Simulation summary

Compound & Space group & Case & Theory & Result & measured \\
\hline
Cs2Sb3Te6 & C2/m & - & r²SCAN+rVV10 & shear modulus 11 GPa; Young's modulus 29 GPa & - \\
YSbTe & Pnma & - & r²SCAN+rVV10 & formation energy -1.27 eV per atom & - \\
orthorhombic BaCaSn & No. 62 & (112)-oriented surface & r2SCAN meta-GGA & surface energy 0.65 J/m² & - \\
tetragonal CuZn$_2$AlSe$_4$ & No. 121 & - & HSE06 hybrid DFT & calculated least direct gap 2.19 eV; density 4.95 g/cm³; energy above competing phases 1 meV/atom & - \\
triclinic Na$_2$HfSi$_2$O$_7$ & No. 2 & - & r2SCAN meta-GGA & volume 12.4 Å³ per atom & volume 12.39 Å³/atom (293 K, diffraction) \\
Heusler Co2MnGa & Fm-3m & (210) surface & r2SCAN meta-GGA & surface energy 2.12 J/m² & - \\
Ca2VO3 & P-3m1 & - & HSE06, on the structure from r²SCAN+U & electronic permittivity 4.03 & - \\
rhombohedral Cu$_3$Mg$_2$SbO$_6$ & No. 167 & - & HSE06 hybrid DFT & volume 11.9 Å³ per atom & - \\